At the HSE06 level, chalcopyrite-type LiPN2 shows a volume of 9.2 Å³ per atom. Experiment gives it a volume of 9.31 Å³/atom (diffraction). According to r2SCAN, Co1 Ho1 Pd6 (Fm-3m) has a volume of 15.6 Å³ per atom. According to r2SCAN, Mo1 Zn3 (Pm-3m) has a volume of 14.0 Å³ per atom. According to r2SCAN, Ca7 Mg1 O24 Ti8 (R3) has a volume of 11.2 Å³ per atom. At the r²SCAN+rVV10 level, Ag1 O2 Sr1 (P4/mmm) shows a volume of 14.6 Å³ per atom. According to r2SCAN, Li3 Ni2 Si2 (R-3m) has a volume of 11.8 Å³ per atom. At the r2SCAN level, Tl2Te2Se (Pnma) shows a volume of 33.7 Å³ per atom. According to r2SCAN, chalcopyrite CuAlSe2 (I-42d) has a volume of 21.6 Å³ per atom. Experiment gives CuAlSe2 (I-42d) a volume of 21.54 Å³/atom (diffraction). According to HSE06, Ac1 Ga1 O3 (R-3c) has a volume of 12.2 Å³ per atom. According to r2SCAN, LuYRh2 (Fm-3m) has a volume of 19.2 Å³ per atom. At the r²SCAN+rVV10 level, Cs2 O3 Pb2 (R-3m) shows a volume of 26.4 Å³ per atom. According to r2SCAN, Al1 F4 Tl1 (P4/mmm) has a volume of 14.0 Å³ per atom. When it is measured, the volume is 13.87 Å³/atom (diffraction). At the r2SCAN level, F6 Hf1 Pb1 (R-3) shows a volume of 21.3 Å³ per atom. According to r2SCAN, As1 H1 Ni1 Y1 (P3m1) has a volume of 13.9 Å³ per atom. At the PBE level, Li1 Mg2 Sn2 (I4/mmm) shows a volume of 23.3 Å³ per atom. According to r2SCAN, Be4 Ir3 Pt1 (Im-3m) has a volume of 10.9 Å³ per atom. At the r2SCAN level, Ge2 N4 Ti1 (R-3) shows a volume of 12.9 Å³ per atom. According to r2SCAN, Li2 Pb1 S4 Sn1 (I-42m) has a volume of 22.3 Å³ per atom. According to r2SCAN, ordered Ta0.5Nb0.5B2 (P6/mmm) has a volume of 9.2 Å³ per atom. At the r2SCAN level, Rb2MoO4 (C2/m) shows a volume of 20.2 Å³ per atom. In the lab, Rb2MoO4 (C2/m) shows a volume of 20.24 Å³/atom (diffraction). At the PBEsol level, Au1 Hf1 Si1 (Pnma) shows a volume of 16.7 Å³ per atom. According to r²SCAN+rVV10, NaTh2Se4S2 (Immm) has a volume of 25.7 Å³ per atom. According to HSE06+D3, Cd1 S1 (P63/mmc) has a volume of 23.3 Å³ per atom. As measured, Cd1 S1 (F-43m) has a volume of 24.81 Å³/atom (diffraction). At the r²SCAN+rVV10 level, Ge1 I2 (Pnma) shows a volume of 36.1 Å³ per atom. When Ge1 I2 (P-6m2) is measured, the volume is 32.94 Å³/atom (diffraction). According to r2SCAN, Ni2B (Fm-3m) has a volume of 9.3 Å³ per atom. Measurements on Ni2B (I4/mcm) find a volume of 8.82 Å³/atom (diffraction). At the r2SCAN level, Ca1 Mg1 Sn1 (P4/nmm) shows a volume of 27.5 Å³ per atom. As measured, Ca1 Mg1 Sn1 (Pnma) has a volume of 26.68 Å³/atom (diffraction). According to r2SCAN, F3 Hg1 Rb1 (P21/m) has a volume of 24.5 Å³ per atom. In experiments on F3 Hg1 Rb1 (Pm-3m), the volume is 17.86 Å³/atom (diffraction). At the r2SCAN level, O14 P5 Y1 (C2/c) shows a volume of 12.9 Å³ per atom. When O14 P5 Y1 (Pnma) is measured, the volume is 12.38 Å³/atom (296 K, diffraction). At the r2SCAN level, Al1 Er1 O3 (Pnma) shows a volume of 10.0 Å³ per atom. According to r2SCAN, C8 Mo1 Nb7 (Fm-3m) has a volume of 11.1 Å³ per atom. At the vdW-DF-cx level, Bi1 Br1 F2 (Pmmn) shows a volume of 22.3 Å³ per atom. At the r²SCAN+rVV10 level, Cs1 F3 Hf2 Se3 (P-3) shows a volume of 23.6 Å³ per atom.